{"formula": "Ba2NiRuTe6", "sg": "P2/m", "xc": "r2SCAN meta-GGA", "mass density [g cm⁻³]": 6.13, "atomisation energy per atom [eV per atom]": 3.82, "DOS at the Fermi level [per eV per atom]": 0.298}
{"formula": "cubic Mn₇Rh₈P", "sg": "Pm3̄m", "xc": "r2SCAN+rVV10", "maximum atomic magnetic moment μ_max [Bohr magnetons]": 3.95, "spontaneous magnetization [T]": 1.65, "magnitude of the spin polarisation P at the Fermi energy [%]": 59, "energy by which FM order is favored over the best competing order [meV per magnetic atom]": 30}
{"formula": "orthorhombic In₁₂P₁₀S₃", "sg": "Cmc2₁", "xc": "r2SCAN+rVV10", "formation enthalpy [eV per atom]": -0.4}
{"formula": "monoclinic Al₂Sn₃N₄", "sg": "Pm", "xc": "r2SCAN+rVV10", "formation enthalpy [eV per atom]": -0.6}
{"formula": "Bi2SnS5", "sg": "P21/m", "xc": "r2SCAN meta-GGA", "calculated minimum direct band gap [eV]": 1.38}
{"formula": "Ruddlesden–Popper Sr3Ti2O7", "sg": "I4/mmm", "case": "(001) surface", "xc": "r2SCAN meta-GGA", "surface energy [J/m^2]": 0.7}
{"formula": "trigonal NaNiO₂", "sg": "P3₁21", "xc": "HSE06 hybrid DFT", "calculated band gap Eg [eV]": 2.9}
{"formula": "monoclinic Sc₄BN₅", "sg": "P2₁", "xc": "r2SCAN meta-GGA", "magnetic moment per atom [μB per atom]": 0.0}
{"formula": "rhombohedral CuNbO₃", "sg": "R3c", "experiment": "CuNbO3 (C2/m): volume 13.54 Å³/atom (diffraction)", "xc": "a learned potential, on a structure that the potential relaxed and DFT didn't", "V_MLIP (MLIP-relaxed geometry, not DFT-relaxed) [Å³/atom]": 11.02, "E_f (MLIP energy and geometry, not DFT-relaxed) [eV per atom]": -2.114, "energy relative to competing phases from a machine-learning potential, on a geometry optimized with the potential but not with DFT [meV/atom]": 56}
{"formula": "Nb2SiO5", "sg": "C2/c", "xc": "r2SCAN meta-GGA", "atomic volume [Å³/atom]": 12}
{"formula": "orthorhombic Ba₄CuInBi₄", "sg": "Pnma", "xc": "r2SCAN meta-GGA", "magnetic moment per atom [μB per atom]": 0.0}
{"formula": "Ta2OsC", "sg": "P63/mmc", "case": "(10-12) surface", "xc": "r2SCAN meta-GGA", "vacuum work function [eV]": 4.0}
{"formula": "monoclinic Nd₂Zr₃N₃", "sg": "C2/m", "xc": "r2SCAN meta-GGA", "formation enthalpy [eV per atom]": -1.4}
{"formula": "monoclinic MgMnTa₂Se₆", "sg": "P2₁/m", "xc": "r2SCAN+rVV10", "atomic volume [Å³/atom]": 21}
{"formula": "tetragonal NaAgF₄", "sg": "I4/mcm", "xc": "r2SCAN meta-GGA", "F₂ release energy [eV per molecule]": 2.79, "first-step weight loss due to F₂ release [%]": 9.2}
{"formula": "IrP2O5", "sg": "P-1", "xc": "r2SCAN meta-GGA", "atomic volume [Å³/atom]": 13}
{"formula": "hexagonal CuMnRh₂O₅", "sg": "P6̄m2", "xc": "r2SCAN+U", "G-modulus [GPa]": 50.5, "modulus of elasticity [GPa]": 140}
{"formula": "LiPd7", "sg": "Fm-3m", "xc": "r2SCAN meta-GGA", "formation enthalpy [eV per atom]": -0.2}
{"formula": "monoclinic Co₃RhSi₂", "sg": "P2₁/m", "xc": "r2SCAN meta-GGA", "maximum atomic magnetic moment μ_max [Bohr magnetons]": 1.29, "spontaneous magnetization [T]": 0.49, "magnitude of the spin polarisation P at the Fermi energy [%]": 28, "energy by which FM order is favored over the best competing order [meV per magnetic atom]": 7}
{"formula": "TiGe3N5", "sg": "Pnma", "xc": "r2SCAN+rVV10", "mass density [g cm⁻³]": 4.29, "ΔE vs. competing phases [meV/atom]": 95, "atomisation energy per atom [eV per atom]": 5.10}
{"formula": "TiGe5", "sg": "Pmma", "xc": "r2SCAN meta-GGA", "atomic volume [Å³/atom]": 20}
{"formula": "Sc6Ge", "sg": "P-31m", "xc": "r2SCAN meta-GGA", "mass density [g cm⁻³]": 3.29, "ΔE vs. competing phases [meV/atom]": 254, "atomisation energy per atom [eV per atom]": 4.10, "DOS at the Fermi level [per eV per atom]": 0.25}
{"formula": "orthorhombic CuIrO₂", "sg": "Pmmm", "xc": "r2SCAN meta-GGA", "maximum atomic magnetic moment μ_max [Bohr magnetons]": 0.40, "spontaneous magnetization [T]": 0.00, "magnitude of the spin polarisation P at the Fermi energy [%]": 0.00, "energy by which FM order is favored over the best competing order [meV per magnetic atom]": -9}
{"formula": "trigonal PdIn₂SiSe₆", "sg": "P3̄m1", "xc": "r2SCAN+rVV10", "atomic volume [Å³/atom]": 25}